Simulation summary

[rVV10] In3Se2S (P3m1), neutral antisite In on the Se sublattice (InSe) (site 4 of 4), 48 atoms per supercell (remark: doubtful: the moment doesn't fit the electron count, so bands are partly filled on this k-mesh): net magnetic moment of the simulation cell (spin only) = 0.555 μ_B, maximum site-projected spin moment = 0.072 μ_B
[v2-sregTM] RhPt (P4/nmm), neutral Rh-on-Pt antisite, 32-atom cell: density of states within about 0.4 eV of the Fermi energy = 1.488 states/eV per atom
[HSE06] MgCu2Se2 (R-3m), (11-20) surface, 11.7 Å film: theoretical energy gap = 1.58 eV
[LDA] GaBSi4P2 (I-4): isotropic shear modulus μ (Hill approximation) = 73.08 GPa, Young's modulus (Voigt–Reuss–Hill average) = 177.1 GPa, highest zone-center phonon frequency of the computed cell = 693.9 cm^-1, BSi2P–GaSi2P mixing energy (I-42d endmembers as reference) = 52.58 meV atom⁻¹, νH = 0.212, Vickers hardness HV from an empirical formula = 11.04 GPa
[r²SCAN] BaAu2SnSb (I-4m2), (100) surface, 7.1 Å film: surface energy = 0.63 J m-2
[HSE06] BaSrPtGe(11-20) (R3m), 4.4 Å thick (remark: doubtful: it includes the strain energy of another functional's geometry): surface energy = 0.56 J m-2
[r2SCAN+D3(BJ)] InGa2BAs4 (R3m): density of states within about 0.2 eV of the Fermi energy = 0.030 states/eV per atom
[BEEF-vdW] ScGaN2 (R-3m), neutral Ga-site vacancy (VGa), pure-element reservoirs, 28-atom supercell: ΔEf = 4.96 eV
[GAM] LaYSeS (R3m): density of states within about 0.4 eV of the Fermi energy = 0.728 states/eV per atom
[HSE06] MgLaSn (P6_3/mmc), neutral Mg-site vacancy (VMg), 36 atoms per supercell: density of states within about 0.4 eV of the Fermi energy = 0.268 states/eV per atom
[r2SCAN+SOC] Sc2RuSn(110) (P4/mmm), 4.5 Å thick: surface energy = 1.35 J m-2
[r²SCAN] ScBiO3(100) (Pnma), 8.8 Å thick: theoretical lowest direct bandgap = 2.659 eV
[PET-MAD-S 1.6 (machine-learned potential)] Sc2Al3InTe8 (C2/m): isotropic aggregate VS = 2.002 km s⁻¹, elastic Debye temperature θD = 213.5 K
[PBEsol] Cu2ZnGeS2Te2 (Fmm2), Bi replacing Ge (BiGe), sublattice concentration 1/4: substitutional energy = 0.46 eV
[HSE03] PtPd9Bi2 (P4/mmm): density of states within about 0.4 eV of the Fermi energy = 0.614 states/eV per atom
[MACE-MPA-0 (machine-learned potential)] K3ReC4N4O2 (P-1), neutral N-on-C antisite (site 1 of 2), 28-atom cell, from the pure elements: ΔEf = 0.13 eV
[r2SCAN+rVV10] γ-calcium sulfate (P6_422), Y replacing Ca (YCa), sublattice concentration 1/6: net magnetic moment of the simulation cell (spin only) = 1 μ_B, maximum site-projected spin moment = 0.338 μ_B
[SCAN] cubic inverse perovskite Ca3GeO, P replacing O (PO), sublattice concentration 1/8: theoretical width of the largest electronic gap close to EF = 0.226 eV, theoretical occupied-unoccupied gap = 0.000 eV [experimental value: Ca3GeO (Imma): optical gap 0.8 eV (from a Tauc plot for a direct gap, at room temperature, by diffuse reflectance, on a pressed powder)]
[vdW-DF2] Ir4As4TeSe3 (R3): IrAsTe–IrAsSe mixing energy (P213 endmembers as reference) = 15.66 meV atom⁻¹
[PBEsol] KLuO2 (P6_3/mmc), neutral native K interstitial (K_i), pure-element reservoirs, 32-atom supercell (remark: doubtful): ΔEf = 5.76 eV
[PBEsol+SOC] Ga2PAs(100) (Pca2_1), 10.2 Å thick: ionization energy = 4.96 eV
[PET-OMAD-S (machine-learned potential)] Zr3Pd4Ge2Si2 (C2/m), Sb replacing Si (SbSi), sublattice concentration 1/6: substitutional energy = 1.19 eV
[HISS] Pd2Sn4Sb (R-3m): density of states within about 0.4 eV of the Fermi energy = 0.371 states/eV per atom
[HSE06] Nb3CN2 (Cmc2_1): density of states within about 0.4 eV of the Fermi energy = 0.277 states/eV per atom